Computed values

compound  symmetry  case  theory  remark  result  experiment
rock-salt AgBr  Fm-3m  -  PBE+D3  -  volume 23.7 Å³/atom  volume = 24.04 Å³/atom (diffraction)
BN  P63/mmc  +2% biaxial strain in the (0001) plane  GFN1-xTB (tight binding)  -  energy relative to the unstrained cell 23.43 meV/atom; mean in-plane stress, positive in tension 19.56 GPa  -
In4Al2P5Sb  Cm  -  GFN1-xTB (tight binding)  without LO-TO splitting  highest zone-center phonon 377 cm-1  -
HfNbSeSTe2  -  two-dimensional structure, +4.8% uniaxial strain in its plane, at right angles to a shortest lattice vector  r2SCAN+SOC  -  work function 4.81 eV  -
NaSnFBr2  P4/mmm  -  PET-MAD-S 1.6 (machine-learned potential)  -  elastic constant C44 1.28 GPa  -
V6GaSi  Pm-3  +1.5% biaxial strain in the (001) plane  GGA-PBE  -  density of states within about 0.2 eV of the Fermi level 1.631 states/eV per atom; largest spin moment on one atom 0.000 μB; energy relative to the unstrained cell 4.822 meV/atom; mean in-plane stress, positive in tension 3.532 GPa  -
ScInO3  R-3c  -  SCAN  doubtful: it includes the strain energy of another functional's geometry  formation energy -2.74 eV/atom  -
CdCu3O4  Pm  +3.6% biaxial strain in the (001) plane  GGA-PBE  -  density of states at the Fermi level 0.666 states/eV per atom  -
MoRu  P-6m2  at 2.5 GPa  rSCAN  -  density of states within about 0.2 eV of the Fermi level 0.833 states/eV per atom; mean Fermi velocity 5.335 10⁵ m/s  -
AsI3  R-3  +2% uniaxial strain along [1-100]  rev-vdW-DF2  doubtful  hole mass (harmonic mean over directions) 0.932 m_e  -
PbF2  -  two-dimensional structure  HSE06@PBE  -  electron affinity 3.30 eV  -
Pd2Ge  P63/mmc  at 15 GPa  LDA+SOC  -  density of states within about 0.2 eV of the Fermi level 0.450 states/eV per atom  -